DFT results

## cubic strontium hafnate (space group Pm-3m)
DFT-PBE results
minimum optical phonon frequency ω_min at the Γ point (imaginary modes negative): -37.23 cm^-1

## NbWTe4, sheet
DFT-PBEsol results
mean density of states in a window of roughly ±0.2 eV centred on E_F: 0.717 states/eV per atom

## L21 LuAu2In, (001)-plane biaxial strain: -3%
DFT (r2SCAN) results
mean density of states in a window of roughly ±0.2 eV centred on E_F: 0.359 states/eV per atom
average v_F: 9.056 10⁵ m/s
strain energy per atom: 6.677 meV/atom
average in-plane normal stress (+ tensile, − compressive): -1.862 GPa

## MnFeCo2 (space group P2/m), (010)-plane biaxial strain: +1.2%
DFT-PBEsol results
atomic volume: 11.1 Å³/atom

## PbCaHf2O6 (space group Pmm2)
SevenNet-0 (machine-learned potential) results
minimum optical phonon frequency ω_min at the Γ point (imaginary modes negative): -111.5 cm^-1

## LiZnN (space group P-43m)
SCAN results
reciprocal of the direction-averaged inverse hole effective mass: 0.422 m0

## CoNiCuAl3 (space group P4mm)
PET-OMat-S (machine-learned potential) results
E_form: -0.50 eV/atom

## ZrSiC2 (space group P6_3mc)
DFT-PBEsol results
atomic volume: 13.1 Å³/atom

## AuCuV2Te4 (space group P-6m2), P = 15 GPa
DFT-PBE results
atomic volume: 19.9 Å³/atom

## Ca2ZrTiO6 (space group Pmm2)
DFT-PBE results
remark: without LO-TO splitting
highest-frequency Γ mode without LO–TO splitting: 745 cm^-1

## NaLiNbS2 (space group P3m1)
DFT-PBEsol results
mean density of states in a window of roughly ±0.2 eV centred on E_F: 0.436 states/eV per atom

## Mg2CdZnS4 (space group C2/m)
DFT-PBEsol results
G_VRH: 44.24 GPa
polycrystalline Young's modulus (Hill): 112.8 GPa
Poisson's ratio (Voigt–Reuss–Hill average): 0.275
longitudinal sound velocity v_l (polycrystalline): 5.848 km s⁻¹
transverse wave speed c_T in a polycrystalline solid: 3.256 km s⁻¹

## W2MoSi6 (space group C222), (100)-plane biaxial strain: +1.2%
hybrid DFT (HSE06) results
calculated smallest direct gap: 1.001 eV

## Li2TaNbO6 (space group R-3), (0001)-plane biaxial strain: -2.4%
DFT-PBEsol results
length of lattice vector a: 5.038 Å
c-axis lattice parameter: 13.97 Å
ρ_calc: 6.226 g/cm³
average nearest-neighbour interatomic distance: 1.939 Å
minimum first-shell coordination distance d_min of Nb: 1.971 Å
longest Nb–X distance (X = first-shell neighbor): 1.971 Å

## HfZrNbN3 (space group P-3m1)
LAK results
mean density of states in a window of roughly ±0.4 eV centred on E_F: 0.331 states/eV per atom

## Ge2Ga2O5 (space group P-3m1)
r2SCAN+rVV10 results
calculated smallest direct gap: 1.100 eV

## In2SeS (space group P-3m1), -4.5% biaxial strain in the (0001) plane, other dimensions held
hybrid DFT (HSE06) results
calculated smallest direct gap: 1.908 eV

## TiSiO4 (titanium orthosilicate) (space group P-3m1)
hybrid DFT (HSE06) results
calculated band gap E_g: 4.94 eV

## SnSi2 (space group I-4m2), (110)-plane biaxial strain: -1.6%
DFT (r2SCAN) results
remark: without LO-TO splitting
highest-frequency Γ mode without LO–TO splitting: 450 cm^-1

## Cr5B3 (space group I4/mcm), -3.6% [001] uniaxial strain
DFT-PBE results
mean density of states in a window of roughly ±0.4 eV centred on E_F: 0.763 states/eV per atom
strain energy per atom: 17.24 meV/atom
σ (uniaxial, tension positive): -17.11 GPa

## SnGeO3 (space group C2/m), (001)-plane biaxial strain: +0.75%
r2SCAN+rVV10 results
reciprocal of the direction-averaged inverse hole effective mass: 0.436 m0
strain energy per atom: 0.695 meV/atom
average in-plane normal stress (+ tensile, − compressive): 1.348 GPa

## Li8HfO6 (space group R-3)
TASK results
calculated band gap E_g: 7.02 eV

## A15 Zr3Sn (space group Pm-3n)
DFT (r2SCAN) results
atomic volume: 22.4 Å³/atom
experiment: volume = 22.31 Å³/atom (diffraction)

## ordered Hf0.5Zr0.5Si (space group Pmm2)
PET-OMat-S (machine-learned potential) results
atomic volume: 18.3 Å³/atom